Computed values

RbInGe (P63/mmc) / r2SCAN+rVV10 / formation energy -0.2 eV per atom
ordered Ba0.5Sr0.5MgSe2 (Cm, No. 8) / r2SCAN+rVV10 / formation energy -1.9 eV per atom
Cr3RbAs3 (P21/m, No. 11) / r²SCAN / formation energy -0.3 eV per atom
Bi2WO6 (Pca21) / r²SCAN / formation energy -1.8 eV per atom [experiment: formation enthalpy = -1441 kJ/mol (oxide-melt solution calorimetry)]
Hf3GeO8 (P2, No. 3) / r²SCAN / formation energy -3.2 eV per atom
Au3Ho (Pmmn, No. 59) / r²SCAN / formation energy -0.8 eV per atom
NiTiAs (Pnma, No. 62) / r²SCAN / formation energy -0.8 eV per atom
La3BiO6 (P-3m1) / HSE06 / formation energy -2.9 eV per atom